Na3PS4 (P-421c): calculated and measured properties

Band gap. Calculations give 3.21 eV with HSE06@PBE, 3.27 eV with TASK, 2.06 eV with PBEsol, 2.08 eV with AM05 and 1.97 eV with LDA. Experiment gives 4.05 eV (powder, UV-vis diffuse reflectance).

Lattice constant c. Calculations give 6.884 Å with LDA. Measurements give 7.076 Å (tetragonal, diffraction).

Volume. Calculations give 19.67 Å³/atom with LDA, 20.88 Å³/atom with PBEsol and 21.94 Å³/atom with PET-OMat-S (machine-learned potential). Measurements give 21.44 Å³/atom (300 K, diffraction).

Lattice constant a. Calculations give 6.762 Å with LDA. In the lab it is 6.952 Å (tetragonal), 6.959 Å (300 K, diffraction) and 6.954 Å (298 K, powder XRD).

Highest zone-center phonon (calculated without LO-TO splitting). Calculations give 551.1 cm⁻¹ with LDA. Experiment gives 570 cm⁻¹ (powder, 100 K, Raman).